PBE gives Zr2Lu2O7 pyrochlore an atomic volume of 13.1 Å^3/atom.

PBEsol gives YCu in Pm-3m an atomic volume of 20.1 Å^3/atom.

r2SCAN+rVV10 predicts that ZrNbPb2O6 in Fm-3m (+1.5% uniaxial strain along [110]) has an atomic volume of 13.8 Å^3/atom.

PET-MAD-S 1.6 (machine-learned potential) gives GaIn2BaNaP4 in P-42m (-3% uniaxial strain along [001]) an atomic volume of 27.4 Å^3/atom.

PBEsol predicts that Bi2Ni2TiSr in R3m (-1.6% biaxial strain in the (0001) plane) has an atomic volume of 21.7 Å^3/atom.

PBE gives Cu3InO2 in Pmma (at 16 GPa) an atomic volume of 12.3 Å^3/atom.

PBE+D3(BJ) gives ordered SnReS3.5Se0.5 in P3m1 an atomic volume of 19.9 Å^3/atom.

PBE predicts that Al9WTaTi in Fmm2 has an atomic volume of 15.6 Å^3/atom.

LDA predicts that GeC in P63/mmc (at 2 GPa) has an atomic volume of 14.7 Å^3/atom.

LDA predicts that PtInAl in F-43m (+1.2% biaxial strain in the (001) plane) has an atomic volume of 19.4 Å^3/atom.

MACE-MPA-0+D3(BJ) (machine-learned potential) gives 2H-WSe2 (-3.6% uniaxial strain along [0001]) an atomic volume of 20.0 Å^3/atom. In the lab, unstrained WSe2 (P63/mmc) shows a volume of 20.26 Å³/atom (diffraction).

GFN1-xTB (tight binding) predicts that Nb3ReS4Se4 in P3m1 (at 4 GPa) has an atomic volume of 15.9 Å^3/atom.

revPBE gives HgAg2Ge in F-43m an atomic volume of 20.4 Å^3/atom.

PET-OMat-S (machine-learned potential) predicts that CaCu5-type LaCo5 in P6/mmm has an atomic volume of 14.5 Å^3/atom. As measured, it has a volume of 14.96 Å³/atom (diffraction).

r2SCAN gives Ag2S in P43212 an atomic volume of 20.1 Å^3/atom. Experimentally, Ag2S (P21/c) has a volume of 18.95 Å³/atom (diffraction).

PBEsol gives TaNbO5 in Pm (+1% uniaxial strain along [100]) an atomic volume of 13.8 Å^3/atom.

AM05 gives cubic ZrBaO3 (+1.5% biaxial strain in the (001) plane) an atomic volume of 15.1 Å^3/atom. In the lab, unstrained ZrBaO3 (Pm-3m) shows a volume of 14.73 Å³/atom (diffraction).

r2SCAN predicts that InSc2N3 in I4/mmm (+1.5% uniaxial strain along [110]) has an atomic volume of 12.0 Å^3/atom.

MACE-MPA-0 (machine-learned potential) gives Pd3Ca2SrO6 in Cmmm an atomic volume of 13.2 Å^3/atom.

r2SCAN+rVV10 gives MgGe2ZrO5 in P3m1 (+1.5% biaxial strain in the (0001) plane) an atomic volume of 15.3 Å^3/atom.

r2SCAN gives K6Si2O7 in P21/c (+4.5% biaxial strain in the (100) plane) an atomic volume of 17.9 Å^3/atom. Measurements on unstrained K6Si2O7 (P21/c) find a volume of 17.05 Å³/atom (diffraction).

LDA gives MgGeN2 in P3m1 (+0.5% biaxial strain in the (0001) plane) an atomic volume of 11.8 Å^3/atom.

PET-OMat-S (machine-learned potential) predicts that ilmenite-type SnMgO3 has an atomic volume of 11.7 Å^3/atom.

LDA gives Ni4CoSi10 in I4/m an atomic volume of 12.5 Å^3/atom.